DFT results

Formula, Symmetry, Functional, V/N [A^3/atom], experimental value
Al4C3Mo, "P-3m1, trigonal", DFT (r2SCAN), 12.3, -
MgNiAl2O6, R-3, DFT (r2SCAN), 8.8, -
TbTiTaN4, Pnma, DFT (r2SCAN), 11.6, -
InSc3Se6, "P2/c, monoclinic", r2SCAN+rVV10, 24.4, -
CuLaSi, "P-6m2, hexagonal", DFT (r2SCAN), 21.4, CuLaSi (P63/mmc): volume = 21.41 Å³/atom (diffraction)
C3OsRe4W, "P-6m2, hexagonal", DFT (r2SCAN), 11.6, -
GeHf2NiTe5, "P-3m1, trigonal", r2SCAN+rVV10, 26.9, -
Zr3O, P6/mmm, DFT (PBEsol), 17.6, Zr3O (R-3c): volume = 17.83 Å³/atom (diffraction)
BiCuGeMnO6, "Pnma, orthorhombic", r2SCAN+U, 12.7, -
Cu3CdSbS5, Pnma, r2SCAN+rVV10, 19.9, -
AlSb3Zn3, "P-6m2, hexagonal", r2SCAN+rVV10, 24.7, -
Ba3Fe4Zn2As4P2, I4mm, DFT (r2SCAN), 21.2, -
Cs2AgSbCl6 double perovskite, Fm-3m, HSEsol, 29.7, "volume = 30.32 Å³/atom (213 K, diffraction)"
Bi2LaO6Sc, "P1, triclinic", r2SCAN+rVV10, 14.7, -
Be2GeN2O, "C2, monoclinic", DFT (r2SCAN), 8.5, -
MnO7RuS, "P-1, triclinic", r2SCAN+U+rVV10, 12.2, -
KO17Si6V3, "Cc, monoclinic", r2SCAN+U+rVV10, 16.1, -
AgO6PSc2, "C2/c, monoclinic", r2SCAN+rVV10, 11.9, -
GeO7V2, "C2/c, monoclinic", DFT (r2SCAN), 9.8, -
CCaTaW, "C2/m, monoclinic", DFT (r2SCAN), 20.5, -
Sr3AlWN5, P21/c, DFT (r2SCAN), 16.5, -
Lu2O5Sr2, "Pbam, orthorhombic", DFT (r2SCAN), 14.9, -
Co4Ga3Zn, "Im-3m, cubic", DFT (r2SCAN), 11.7, -
GeMnTi6, "R-3m, rhombohedral", DFT (r2SCAN), 16.2, -